DFT results

[DFT-r2SCAN] rock-salt TiN [Fm-3m], Ga substituting for Ti, 1 in 16: substitution energy = 4.27 eV
[DFT-r2SCAN] Mg2Pt [I4/mcm], Mn substituting for Mg, 1 in 16: substitution energy = 0.51 eV
[DFT-HSE06] tantalum germanide Ta₃Ge₂ [No. 127]: density of states within about 0.4 eV of the Fermi level = 0.403 states/eV per atom
[DFT (LDA)] In2TeSe [P-3m1], sheet, 1 layer: cleavage energy = 0.17 J/m²
[DFT-HSE06] intermetallic ScPdGa [No. 187], neutral Sc-on-Ga antisite, vs. pure elements, 36 atoms/cell (remark: doubtful: it includes the strain energy of another functional's geometry): formation energy = 1.30 eV
[DFT-PBEsol] intermetallic Fe₂PdNi [No. 139], Ru-on-Fe substitution, 1/16 substitution: density of states within about 0.4 eV of the Fermi level = 0.807 states/eV per atom, spin polarisation near the Fermi level = -31.57 %, net spin moment of the cell = 49.36 μB, largest spin moment on one atom = 2.874 μB
[DFT-r2SCAN] Ir2Co [C2/m], (001) surface, 12.0 Å film: net magnetic moment = 0.79 μB per atom
[PET-MAD-S 1.6 (machine-learned potential)] intermetallic NbIr [No. 51], Ga-on-Ir substitution (site 1 of 2), 1/12 substitution: substitution energy = 0.82 eV
[MACE-MPA-0 (machine-learned potential)] intermetallic Zr₆Mn₇(101̄1) surface [No. 166], slab thickness = 4.2 Å: surface energy = 1.96 J/m²
[DFT-PBEsol] molybdenum mononitride (MoN) [No. 156], Sb-on-Mo substitution, 1/18 substitution: density of states within about 0.4 eV of the Fermi level = 0.528 states/eV per atom
[TASK] tetragonal SiS2 [I-42d], Mn substituting for Si, 1 in 8: computed gap between filled and empty levels = 0.000 eV
[SCAN+rVV10] Pb2SnS2Te [P-3m1], (10-10) surface, 3.7 Å film (remark: doubtful: it includes the strain energy of another functional's geometry): surface energy = 0.54 J/m²
[DFT-PBEsol] Sc6Zr2Ag, (10-10) film, about 15 Å thick (on the ordered crystal's own axes): density of states within about 0.2 eV of the Fermi level = 1.460 states/eV per atom
[DFT-r2SCAN] In₇P₄Sb₃ [No. 1], neutral P vacancy (site 3 of 4), 28-atom supercell: computed gap between filled and empty levels = 0.000 eV
[DFT (LDA)] AlRbSbH [No. 160] (remark: doubtful): hole mass (harmonic mean over directions) = 0.282 m_e
[WC] YSc2N3 [Cmcm], (100) surface, 17.1 Å film: computed smallest direct gap = 0.650 eV
[DFT-HSE06] Al₆AuCuLa₆Si₄ [No. 189]: computed band gap = 0.00 eV
[rigid-ion Morse (force field)] scheelite-type zirconium orthogermanate: volume = 10.5 Å³ per atom [measured: volume = 10.41 Å³/atom (diffraction)]
[mBEEF] Ga₇InAs₃Sb₅ [No. 6], neutral As vacancy (site 2 of 3), vs. pure elements, 32 atoms/cell (remark: doubtful: it includes the strain energy of another functional's geometry): formation energy = 2.75 eV
[DFT-HSE06] VNb2TaO8 [P2/m], Fe substituting for Nb, 1 in 4: substitution energy = 0.46 eV
[DFT-HSE06] yttrium scandium aluminum nitride Y₂ScAlN₄ [No. 12], Hf-on-Y substitution, 1/8 substitution: substitution energy = -0.59 eV
[DFT-HSE06] t-hafnium dioxide, Ce-on-Hf substitution, 1/8 substitution (remark: doubtful: two programs disagree under PBEsol): substitution energy = 0.31 eV
[DFT-PBEsol] intermetallic Pd₃Cu(0001) surface [No. 194], slab thickness = 8.9 Å: work function = 5.22 eV
[PET-OMat-S (machine-learned potential)] In2Ga4PAs5 [Cm], neutral As vacancy (site 2 of 5), 36-atom cell, from the pure elements: formation energy = 2.88 eV
[DFT-PBEsol] silver gallium bismuth sulfide Ag₃GaBi₃S₈ [No. 166], neutral O interstitial, 30-atom supercell: density of states within about 0.4 eV of the Fermi level = 0.270 states/eV per atom
[DFT (LDA)] intermetallic Mg₃GaSn₄ [No. 47], neutral H interstitial, 32-atom supercell: density of states within about 0.4 eV of the Fermi level = 0.412 states/eV per atom
[r2SCAN+D3(BJ)-ATM] BaAgBiS3 [P21/m], (100) surface, 8.2 Å film: surface energy = 0.59 J/m²
[HISS+SOC] CdLiPSe₄ [No. 82]: computed band gap = 3.28 eV
[DFT-r2SCAN] YSc4AlN6 [C2/m], neutral Sc vacancy (site 2 of 2), 36-atom cell: mean outward shift of the defect site's first shell of neighbours = 0.133 Å, largest shift of a host atom = 0.462 Å
[HSE12s] intermetallic Mg₂Sc₂Ag₃(0001) surface [No. 166], slab thickness = 14.2 Å: density of states within about 0.2 eV of the Fermi level = 0.552 states/eV per atom
[PET-OMat-S (machine-learned potential)] intermetallic ZrIn₂Al [No. 139], Si-on-Al substitution, 1/9 substitution: substitution energy = 0.24 eV
[DFT-PBEsol] thallium gallium fluoride TlGaF₆ [No. 148], Zn-on-Ga substitution, 1/4 substitution: computed widest gap near the Fermi level = 2.473 eV, computed gap between filled and empty levels = 0.000 eV